Calculated properties

formula	space group	system	theory	remark	result	measured
TaPtSi	Pnma	(001)-plane biaxial strain: +1.5%	TASK	-	near-Fermi-level density of states (DOS, window half-width ≈ 0.4 eV) 0.440 states/eV per atom	-
HfGe2	I4/mmm	-	vdW-DF3-opt2	-	formation energy per atom -0.29 eV per atom	-
Fe5Co2Pt	R3m	-	DFT-r2SCAN	-	near-Fermi-level density of states (DOS, window half-width ≈ 0.2 eV) 0.559 states/eV per atom; spin polarization near the Fermi level -51.05 %; largest single-site spin moment (m_max) 3.085 μ_B	-
Zr4WGe3	I4/mcm	-	LDA+SOC	-	theoretical VBM–CBM gap 0.00 eV	-
gamma-CuTi-type TiAg	-	-	EAM (force field)	-	average volume per atom 17.7 Å3/atom	TiAg (P4/mmm): volume = 17.17 Å³/atom (diffraction)
Sn7Si2C	R3m	-	PET-OMat-S (machine-learned potential)	without LO-TO splitting	highest phonon wavenumber at q = 0 (without LO–TO splitting) 520 cm-1	-
Ti2NiAl3	R-3m	-	DFT-HSE06	-	average volume per atom 14.7 Å3/atom	-
Pt5PdS12	C2/m	+1.6% uniaxial deformation along [100], cell otherwise fixed	HSE06+D3(BJ)	-	electron effective mass m* 0.35 m_e	-
Sc3CoAg2	P4/mmm	using the Sc3CoCu2 cell parameters	DFT-PBEsol	-	average nearest-neighbor distance 2.718 Å; average Ag-site bond length (8 nearest neighbors) 2.805 Å	-
B1 CeN	-	under biaxial strain of +1% in the (111) plane, other dimensions fixed	DFT-r2SCAN	-	average nearest-neighbor distance 2.535 Å; distance from nitrogen to the closest atom in its first coordination shell 2.535 Å; maximum distance from N to its first-shell neighbors 2.535 Å	-
SnTe3	P4/nmm	initialized in the P21/m phase	DFT (LDA)	-	average volume per atom 30.8 Å3/atom	-
NiAl3	Pmmm	-	vdW-DF	-	lowest Γ-point phonon frequency excluding acoustic modes (imaginary reported as negative) 108.8 cm-1	-
ordered Ta0.5Nb0.5RuIr2	Pmm2	using the TaNbRu2Co4 cell parameters	DFT-r2SCAN	-	theoretical VBM–CBM gap 0.00 eV	-
ordered In0.4Al0.6As0.6Sb0.4	Imm2	-	PET-OMat-S (machine-learned potential)	-	bulk elastic modulus 52 GPa	-
SnP	Cmc2_1	-	r²SCAN+D3(BJ)	-	average volume per atom 26.3 Å3/atom	-
Gd2CoAl4Si2	I4/mmm	strained +3% in shear between [110] and [001]	DFT-PBEsol	-	magnetic moment 1.58 μB/atom	-